Simulation summary

At the DFT-PBE level, Nb3MoSe8 (Pmm2) (+3% biaxial strain in the (010) plane) (remark: doubtful: the k-mesh, or the interpolation on it, may be too coarse) shows a density of states within about 0.4 eV of the Fermi level of 0.626 states/eV per atom.

At the DFT-r2SCAN level, beta-silicon nitride (pressure: 6 GPa) shows a volume of 10.2 Å³ per atom. Experimentally, Si3N4 (P63/m) at ambient pressure has a volume of 10.39 Å³/atom (150 K, diffraction).

At the DFT-PBE level, NdMn2Fe2Zn2 (Pmn21, orthorhombic) shows a volume of 16.2 Å³ per atom.

According to PET-OMat-S (machine-learned potential), Mo3IrO8 (R-3) (-0.8% biaxial strain in the (0001) plane) has an energy relative to the unstrained cell of 1.808 meV/atom and a mean in-plane stress, positive in tension of -3.506 GPa.

According to DFT-PBE, ZnNi2O4 (Imma, orthorhombic) has a net moment of 0.11 μB per atom.

According to DFT-HSE06, RbScCuN2 (P-4m2) has a largest spin moment on one atom of 0.440 μB.

At the PET-OMat-S+D3(BJ) (machine-learned potential) level, trigonal selenium shows a volume of 25.3 Å³ per atom. Experiment gives Se (P3221) a volume of 27.26 Å³/atom (diffraction).

At the DFT-PBEsol level, Ba2BiNbO6 (I4/m) shows a volume of 15.5 Å³ per atom.